DFT results

Nb1 Ni4 [I4/m]
functional: PBEsol
C<sub>33</sub>: 302.0 GPa
C<sub>44</sub>: 118.9 GPa
free-carrier plasma energy averaged over all directions: 2.920 eV
free-carrier plasma energy in the ab plane: 3.026 eV
bare c-axis plasma frequency ω<sub>p</sub>,c: 2.697 eV
bulk resistivity × MFP, directional mean: 12.11 10⁻¹⁶ Ω m²

TaW5 [Cmmm], -3.6% uniaxial strain along [001]
functional: PBEsol
electronic density of states near the Fermi level (within about 0.2 eV): 0.368 states/eV per atom
strain energy E<sub>s</sub>: 25.09 meV per atom
σ<sub>uniaxial</sub> (tensile > 0): -13.97 GPa

Ti2ZrZn3 [P4/mmm]
functional: r2SCAN
crystal density: 6.533 g cm⁻³
mean nearest-neighbor separation: 2.729 Å
lattice constant a: 3.184 Å
cell length c: 9.604 Å
average Zr-site bond length (12 nearest neighbors): 2.984 Å

AuBSe2 [I-42d]
functional: PBEsol
CBM effective mass: 0.08 m_e

AgLi2LaP2 [P-3m1], -3% uniaxial strain along [0001]
functional: PBEsol
strain energy E<sub>s</sub>: 6.244 meV per atom
σ<sub>uniaxial</sub> (tensile > 0): -3.847 GPa

Cl2 Hg1 O2 Sn1 Sr1 [Cm]
functional: PBEsol
remark: without LO-TO splitting
highest Γ-point phonon frequency: 560 cm⁻¹

Pt2 Rh1 [P-3m1]
functional: PET-OMAD-S (machine-learned potential)
Hill shear modulus: 95.00 GPa
Hill Young's modulus E<sub>H</sub>: 254.9 GPa
C<sub>11</sub>: 410.8 GPa
C<sub>12</sub>: 210.4 GPa
C<sub>13</sub>: 186.1 GPa
C<sub>33</sub>: 423.4 GPa

B1 Ga1 In4 P6 [C222]
functional: r2SCAN
orientationally averaged effective hole mass (harmonic average): 0.202 m_e

Mg2Sb2O7 [C2/m]
functional: MS2
atomic volume: 13.7 A^3/atom

Al1 P1 S1 Si1 [P3m1]
functional: optB88-vdW
remark: without LO-TO splitting
highest Γ-point phonon frequency: 516 cm⁻¹

La1 Ni2 Si2 [I4/mmm]
functional: LDA+U
electronic density of states near the Fermi level (within about 0.4 eV): 0.791 states/eV per atom

gamma-CsPbI3 [Pnma], +1% biaxial strain in the (001) plane
functional: HSE06
lattice constant a: 10.91 Å
cell parameter along the b axis: 4.910 Å
cell length c: 17.95 Å
crystal density: 4.983 g cm⁻³
mean nearest-neighbor separation: 3.347 Å
shortest Cs–neighbor distance in the first coordination shell: 3.983 Å
measured: CsPbI3 (Pnma): a = 10.45, b = 4.796, c = 17.76 Å (single crystal, 295 K, single-crystal X-ray diffraction, on the paper's own axes)

Mg6SSe5 [C2/m]
functional: PBEsol
average Mg-site bond length (6 nearest neighbors): 2.704 Å

Mg1 Ta2 Ti1 [P4/mmm]
functional: PBEsol+DMFT
maximum long-time d-shell magnetic moment in the paramagnetic phase: 0.211 Bohr magnetons
largest equal-time local magnetic moment of any d shell: 1.615 Bohr magnetons
QP mass enhancement: 1.086

Be1 Hg4 Te5 [I-4]
functional: r2SCAN
remark: without LO-TO splitting
highest Γ-point phonon frequency: 403 cm⁻¹

Al3 Cu2 [P-3m1]
functional: r2SCAN
electronic density of states near the Fermi level (within about 0.2 eV): 0.214 states/eV per atom